formula, space group, system, method, Pourbaix decomposition energy at pH 7 and 0 V [eV per atom], "fraction of atoms, not counting oxygen and hydrogen, that pass into solution or the gas phase at pH 7 and a potential of 0 V [%]", "V(O-containing solid products)/V(parent) at pH 7, E = 0 V"
Ti₅SiSb₂, I4/mcm, pH: 7, "a Pourbaix diagram (r²SCAN, with tabulated energies of ions and oxides)", 2.50, 12, 1.1